DFT results

formula & space group & system & functional & result & observed \\
\hline
CaMgGeO$_{4}$ & Pnma, No. 62 & - & r²SCAN & net magnetic moment 0.0 μB per atom & - \\
(121)-oriented PdPtS$_{2}$ surface & P4$_{2}$/m, No. 84 & - & r²SCAN+rVV10 & surface energy 1.2 J/m² & - \\
La3Al5O12 & Ia-3d & - & HSE06 & calculated band gap 5.2 eV & - \\
Ru9Al7 & Pm-3m & (110) surface, slab: large & r²SCAN & adsorption energy of F by r2SCAN -1.01 eV & - \\
TaMo7Ge4Si12 & I4/mmm & (101) surface & r²SCAN & surface energy 2.1 J/m² & - \\
Na$_{6}$WO$_{4}$(O$_{2}$)$_{2}$ & P31m, No. 157 & - & r²SCAN & net magnetic moment 0.0 μB per atom & - \\
Mg$_{16}$Sb$_{8}$N$_{23}$Cl & P1, No. 1 & - & r²SCANh & calculated band gap 1.7 eV & - \\
beta-GaTe & - & - & r²SCAN+rVV10 & bulk modulus 26 GPa & GaTe (C2/m): bulk modulus = 36.1 GPa (high-pressure diffraction) \\
Zr$_{3}$Mo$_{4}$Ge$_{2}$Si$_{2}$ & Immm, No. 71 & - & r²SCAN & volume 17 Å³ per atom & - \\
(310)-oriented NbIn$_{4}$ surface & Im$\bar{3}$m, No. 229 & - & r²SCAN & surface energy 0.9 J/m² & - \\
PtTiCl$_{6}$ & I4$_{1}$22, No. 98 & - & r²SCAN+U & density 2.66 g/cm³; energy above competing phases 33 meV/atom & - \\
AcTh$_{2}$P$_{3}$ & Immm, No. 71 & - & r²SCAN & shear modulus 55 GPa; Young's modulus 139 GPa & - \\
RbIn$_{9}$As$_{8}$Te$_{2}$ & I$\bar{4}$m2, No. 119 & - & the study of doping limits (r²SCAN+rVV10, against HSE06's band edges) & n-type doping limit below the conduction-band bottom -1.02 eV & - \\
(211)-oriented K$_{3}$Ca$_{12}$Bi$_{4}$Se$_{3}$I$_{3}$Br$_{6}$ surface & Pm$\bar{3}$n, No. 223 & - & r²SCAN & surface energy 0.5 J/m² & - \\
Cs$_{12}$(HF)(SH)$_{6}$(SeH)$_{4}$Te & Pm, No. 6 & - & r²SCAN+rVV10 & formation energy -1.0 eV per atom & - \\
calcite-type InBO$_{3}$ & R$\bar{3}$c, No. 167 & H interstitial defect & derived from HSE06, and from the study of a defect (r²SCAN, against HSE06's band edges) & formation energy of H⁺ at hydrogen's donor level 2.41 eV & - \\